ZnCN₂ (zinc cyanamide) (I4̄2d, #122), substitutional Cd impurity at the Zn site (Cd_Zn), 1 out of 12; DSH; computed width of the largest electronic gap close to EF 5.965 eV; computed HOMO-LUMO gap 5.965 eV [experimental value: undoped ZnCN2 (I-42d): band gap = 4.32 eV (indirect gap)]
AgCl (silver chloride) (R3m, #160), (112̄0) slab, slab thickness = 8.4 Å; WC; electron affinity χ 4.80 eV [experimental value: AgCl (Fm-3m): electron affinity = 3 eV]
Ti4Co3 (R-3), neutral Ti vacancy (next to 6 Co and 2 Ti), 28-atom cell, Ti-rich; vdW-DF2 (remark: doubtful: it includes the strain energy of another functional's geometry); defect formation enthalpy ΔHf 0.25 eV
Ti₄C₃Bi (R3̄m, #166); HSE06 (remark: doubtful: the average over energy may be far from the value at the Fermi level itself, and can even change the other way); electronic DOS in a window of about ±0.4 eV centered on the Fermi energy 0.470 states/eV per atom
HfTiZnGa (I-4m2), neutral Hf vacancy, 32-atom cell, from the pure elements; AM05 (remark: doubtful: it includes the strain energy of another functional's geometry); defect formation enthalpy ΔHf 2.19 eV
Mg₃Ir₂Ag (P4/mmm, #123); PET-OMat-S (machine-learned potential); elastic stiffness constant C44 67.59 GPa; Poisson's ratio (Voigt–Reuss–Hill average) 0.274; polycrystalline longitudinal sound velocity 4.234 km s⁻¹; isotropic aggregate VS 2.362 km s⁻¹; θD^el 309.8 K
AcCuTeO₆ (P312, #149), (112̄0) slab, slab thickness = 10.4 Å; r2SCAN+D3(BJ); total magnetic moment per atom 0.11 Bohr magnetons per atom
RbLi₂BiCl₆ (R3̄, #148), (112̄0) slab, slab thickness = 6.6 Å; PBEsol (remark: doubtful: the cells may differ in a second way, such as a distortion that only some of them made, so their differences needn't come from the stated change); computed lowest direct bandgap 3.600 eV
Y₂ScAu₂ (P4/mbm, #127), (101) slab, slab thickness = 11.8 Å; HSE12; electronic DOS in a window of about ±0.2 eV centered on the Fermi energy 0.834 states/eV per atom
YSc2H3I6 (Cm); PET-OMat-S+D3(BJ) (machine-learned potential); ΔHf -1.34 eV/atom
FrCs3H4O4 (P1); r²SCAN; average volume per atom 18.9 Å3/atom
AlB2-type yttrium disilicide, substitutional Mg impurity at the Si site (Mg_Si), 1 out of 16; r2SCAN+SOC; electronic DOS in a window of about ±0.4 eV centered on the Fermi energy 0.450 states/eV per atom